Calculated properties

cuprite copper(I) oxide, +2.4% isotropic strain within the (110) plane by PBE → volume 13.5 Å3/atom; vs measured: unstrained Cu2O (Pn-3m): volume = 12.96 Å³/atom (diffraction)